1T-zirconium(IV) telluride (space group P3̄m1) by BEEF-vdW => density of states N(E) averaged over approximately E_F ± 0.2 eV 0.302 states/eV per atom, average band velocity magnitude at E_F 4.166 10⁵ m/s
LuNiAs (space group P6₃/mmc) by DFT (LDA) (remark: doubtful) => density of states N(E) averaged over approximately E_F ± 0.2 eV 0.365 states/eV per atom
ScTiFe4 (space group F-43m) by LDA (VWN) (remark: doubtful) => density of states N(E) averaged over approximately E_F ± 0.2 eV 0.874 states/eV per atom, spin polarization near the Fermi level 16.51 %, largest on-site spin moment 1.793 μB
CaZn₃Ge (space group I4mm) by hybrid DFT (HSE06) => density of states N(E) averaged over approximately E_F ± 0.2 eV 0.244 states/eV per atom
NiRhF₆ (space group R3̄), (0001) plane strained biaxially by -2.4% by DFT (LDA) => density of states N(E) averaged over approximately E_F ± 0.2 eV 0.890 states/eV per atom, spin polarization near the Fermi level -28.91 %, largest on-site spin moment 1.614 μB
LaAuIn₅ (space group P4/mmm) by hybrid DFT (HSE06) => density of states N(E) averaged over approximately E_F ± 0.2 eV 0.334 states/eV per atom, polycrystalline shear modulus in the Voigt-Reuss-Hill approximation 26.62 GPa, Young's modulus (Voigt–Reuss–Hill average) 69.55 GPa, C11 102.9 GPa, C12 27.46 GPa, C13 43.86 GPa
V₄NiZn (space group P4/mmm) by BEEF-vdW => density of states N(E) averaged over approximately E_F ± 0.2 eV 1.038 states/eV per atom
SrCuPb (space group I4₁md), keeping the SrCuGe lattice by AM05 => density of states N(E) averaged over approximately E_F ± 0.2 eV 0.451 states/eV per atom
MoIr2 (space group Cmcm) by vdW-DF3-opt1 => density of states N(E) averaged over approximately E_F ± 0.2 eV 0.644 states/eV per atom
NbMo2 (space group Cmcm), at 4 GPa by HISS+SOC => density of states N(E) averaged over approximately E_F ± 0.2 eV 0.354 states/eV per atom
L12 Mn3Ge (space group Pm-3m), -2% biaxial strain in the (001) plane by hybrid DFT (HSE06) => density of states N(E) averaged over approximately E_F ± 0.2 eV 0.590 states/eV per atom, spin polarization near the Fermi level -56.60 %, largest on-site spin moment 4.304 μB; vs measured: unstrained Mn3Ge (Pm-3m): ordered moment 0.87 μB (powder, for Mn, saturation magnetisation per Mn)
RuPt₃ (space group Pm3̄m) by DFT-PBEsol => density of states N(E) averaged over approximately E_F ± 0.2 eV 1.482 states/eV per atom, average band velocity magnitude at E_F 3.402 10⁵ m/s, ħω_p (directional average) 7.643 eV, ρ_0λ averaged over transport directions 4.330 10⁻¹⁶ Ω m²
VZn3 (space group Pm-3m) by DFT (r2SCAN) => density of states N(E) averaged over approximately E_F ± 0.2 eV 0.472 states/eV per atom, average band velocity magnitude at E_F 3.815 10⁵ m/s
BaAgZn₂ (space group Fm3̄m), keeping the BaMgZn₂ lattice by hybrid DFT (HSE06) => density of states N(E) averaged over approximately E_F ± 0.2 eV 0.842 states/eV per atom, average band velocity magnitude at E_F 4.487 10⁵ m/s
SrFe₂Sb₂ (space group P3̄m1), keeping the SrMn₂Sb₂ lattice by DFT (LDA) => density of states N(E) averaged over approximately E_F ± 0.2 eV 1.156 states/eV per atom, spin polarization near the Fermi level -46.15 %, largest on-site spin moment 2.058 μB
W₂IrRu (space group P4/mmm) by hybrid DFT (HSE06) => density of states N(E) averaged over approximately E_F ± 0.2 eV 0.549 states/eV per atom, average band velocity magnitude at E_F 7.297 10⁵ m/s, polycrystalline shear modulus in the Voigt-Reuss-Hill approximation 176.2 GPa, Young's modulus (Voigt–Reuss–Hill average) 454.0 GPa, C11 684.1 GPa, C12 123.0 GPa
Sc2Si (space group Cmcm), on the lattice of Y2Si by HSE03+SOC => density of states N(E) averaged over approximately E_F ± 0.2 eV 0.411 states/eV per atom
MgTi₂C (space group R3̄m) by HSEsol => density of states N(E) averaged over approximately E_F ± 0.2 eV 0.361 states/eV per atom, average band velocity magnitude at E_F 3.784 10⁵ m/s
PdCu₄Sb (space group F4̄3m), at a pressure of 12 GPa by OFR2 => density of states N(E) averaged over approximately E_F ± 0.2 eV 0.373 states/eV per atom
Au3Zn (space group Cmmm) by HSE03 => density of states N(E) averaged over approximately E_F ± 0.2 eV 0.265 states/eV per atom, average band velocity magnitude at E_F 10.51 10⁵ m/s
B2 VFe by DFT-PBEsol => density of states N(E) averaged over approximately E_F ± 0.2 eV 1.344 states/eV per atom, average band velocity magnitude at E_F 2.814 10⁵ m/s, spin polarization near the Fermi level 60.15 %, largest on-site spin moment 0.903 μB; vs measured: ordered moment 1.14 μB (CsCl type, ordered, for Fe, approximate, derived from sublattice moments of 80% ordered sample)
elemental sodium (space group Im3̄m), -2.25% (111) biaxial strain, out-of-plane dimension fixed by DFT-PBEsol => density of states N(E) averaged over approximately E_F ± 0.2 eV 0.447 states/eV per atom, average band velocity magnitude at E_F 10.80 10⁵ m/s, ħω_p (directional average) 6.159 eV, Drude ħω_p (ab-plane component) 6.160 eV, Drude plasma frequency for light polarized along c 6.155 eV, ρ_0λ averaged over transport directions 13.53 10⁻¹⁶ Ω m²; vs measured: unstrained Na (Im-3m): plasma energy 5.7 eV (by fitting optical data), plasma energy 5.7 eV (Drude fit to optical data); unstrained Na (bcc, Im-3m): plasma energy 5.71 eV (optical)
Tl₂VF₆ (space group Fm3̄m), [111] axis strained uniaxially by +0.8% by DFT-PBEsol (remark: doubtful: the average over energy may be far from the value at the Fermi level itself, and can even change the other way) => density of states N(E) averaged over approximately E_F ± 0.2 eV 0.871 states/eV per atom
La₄BiAsSb₂ (space group P2/m) by DFT-PBEsol => density of states N(E) averaged over approximately E_F ± 0.2 eV 0.140 states/eV per atom, polycrystalline shear modulus in the Voigt-Reuss-Hill approximation 32.29 GPa, Young's modulus (Voigt–Reuss–Hill average) 81.90 GPa, Hill-averaged Poisson ratio 0.268, polycrystalline P-wave velocity 3.851 km s⁻¹, v_t (polycrystal) 2.167 km s⁻¹
La₂PtS (space group R3̄m), keeping the La₂PtSe lattice by hybrid DFT (HSE06) => density of states N(E) averaged over approximately E_F ± 0.2 eV 0.525 states/eV per atom, average band velocity magnitude at E_F 2.625 10⁵ m/s
Rb₄PbP₂ (space group R3̄m) by DFT-PBEsol => density of states N(E) averaged over approximately E_F ± 0.2 eV 1.222 states/eV per atom, polycrystalline shear modulus in the Voigt-Reuss-Hill approximation 6.14 GPa, Young's modulus (Voigt–Reuss–Hill average) 15.85 GPa, C11 23.41 GPa, C12 9.81 GPa, C13 7.02 GPa
YPd2Sn (space group Fm-3m), at 10 GPa by DFT (r2SCAN) => density of states N(E) averaged over approximately E_F ± 0.2 eV 0.462 states/eV per atom, average band velocity magnitude at E_F 5.319 10⁵ m/s, ħω_p (directional average) 4.501 eV, ρ_0λ averaged over transport directions 14.32 10⁻¹⁶ Ω m²
L12 Pt3Sn (space group Pm-3m) by DFT (LDA) => density of states N(E) averaged over approximately E_F ± 0.2 eV 0.303 states/eV per atom, average band velocity magnitude at E_F 3.184 10⁵ m/s
HgSbP (space group P3m1) by r²SCAN+rVV10 => density of states N(E) averaged over approximately E_F ± 0.2 eV 0.141 states/eV per atom
PdAuCu (space group I4mm), keeping the PdAuAg lattice by SOGGA11 => density of states N(E) averaged over approximately E_F ± 0.2 eV 0.475 states/eV per atom, average band velocity magnitude at E_F 6.813 10⁵ m/s
Rb₂BaPtO₄ (space group I4̄m2), keeping the K₂BaPtO₄ lattice by DFT-PBEsol => density of states N(E) averaged over approximately E_F ± 0.2 eV 1.246 states/eV per atom
LaRh₂Si₂C (space group I4/mmm) by DFT (r2SCAN) => density of states N(E) averaged over approximately E_F ± 0.2 eV 0.429 states/eV per atom